DFT results

| crystal | symmetry | system | theory | result | experimental value |
|---|---|---|---|---|---|
| tetragonal BaZrO$_3$ | I4/mcm, No. 140 | - | HSE06 | computed band gap 4.70 eV | BaZrO3 (Pm-3m): band gap = 5.02 eV (powder, diffuse reflectance) |
| orthorhombic Zr$_3$TaC$_4$ | Cmmm, No. 65 | - | r2SCAN | shear modulus 197 GPa; Young's modulus 471 GPa | - |
| triclinic Ca$_{12}$Ti$_{11}$H$_2$O$_{33}$ | P1, No. 1 | gap: HSE06, wavelength: 589, thickness: 500 | r²SCAN+U with independent particles and HSE06's gap, at long wavelengths | long-wave refractive index by independent particles 2.16; long-wave birefringence by independent particles 0.021 | - |
| KMgBi | P4/nmm | - | r2SCAN | density 4.48 g/cm³; energy above competing phases -148 meV/atom; cohesive energy 2.24 eV/atom | - |
| monoclinic BiMgZnO$_2$(AsO$_4$) | P2$_1$/m, No. 11 | - | r2SCAN | volume 13.0 Å³/atom | - |
| monoclinic ordered Li$_3$Ba$_{0.5}$Ca$_{1.5}$PN$_4$ | P2$_1$/c, No. 14 | - | an estimate of Ce³⁺'s light (r²SCAN+U ΔSCF and a learned potential's force constants, scaled to measurement) | estimated energy of Ce³⁺'s 5d-4f emission 1.15 eV | - |
| LaGa3Te6 | C2/c | - | r²SCAN+rVV10 | density 5.67 g/cm³; energy above competing phases 32 meV/atom; cohesive energy 3.57 eV/atom | - |
| tetragonal Gd$_4$Cr$_4$SiO$_{20}$ | I4$_1$/a, No. 88 | - | r2SCAN | formation energy -2.67 eV/atom | - |
| rhombohedral MnHfO$_3$ | R3c, No. 161 | - | r²SCAN+U | bulk modulus 186 GPa | - |
| NaCo2ThN2 | P42/nnm | - | r2SCAN | volume 14.9 Å³/atom | - |
| monoclinic NaPd$_3$AsP$_5$ | C2/c, No. 15 | - | r2SCAN | net magnetic moment 0.00 μB/atom | - |
| monoclinic LiAgF$_4$ | P2$_1$/c, No. 14 | - | r²SCAN+rVV10 | volume 12.1 Å³/atom | - |